According to r2SCAN, orthorhombic LaN (space group Pnma) has an enthalpy of formation of -1.5 eV atom⁻¹. Experiment gives LaN (Fm-3m) a formation enthalpy of -72 kcal/mol (298 K). At the r2SCAN level, tetragonal LaCuGa₃ (space group I4mm) shows a volume per atom of 19 Å³ per atom. When LaCuGa3 (I4mm) is measured, the volume is 19.17 Å³/atom (293 K, diffraction). At the r2SCAN level, the (211) surface of ErHS (space group P4/nmm) shows a specific surface energy of 1.2 J m⁻². At the RPBE level, the (10-10) surface of hexagonal WC (space group P-6m2) shows a RPBE-calculated oxygen adsorption energy ΔE_O* of -1.25 eV. According to r2SCAN, trigonal Pt₂GeTe (space group P3m1) has a density of 11.61 g/cm^3, an E_hull (compound itself excluded from the hull) of 190 meV atom⁻¹, an atomization energy per atom of 4.64 eV atom⁻¹ and an electronic DOS g(E_F) of 0.45 per eV per atom. According to r2SCAN, rhombohedral Ra₃LaCoO₆(123̄2) surface (space group R3̄c) (ISPIN = 1) has a specific surface energy of 0.8 J m⁻². According to a learned potential (on structures that it relaxed and DFT didn't), LiMg3 (space group P63/mmc) (ion: H, by: interstitial, directions: 3) has an E_m (H_i, 3D, MLIP) of 0.27 eV. At the r2SCAN level, Tb2Cu2Te (space group P-6m2) shows a density of 8.19 g/cm^3, an E_hull (compound itself excluded from the hull) of 0 meV atom⁻¹ and an electronic DOS g(E_F) of 0.58 per eV per atom.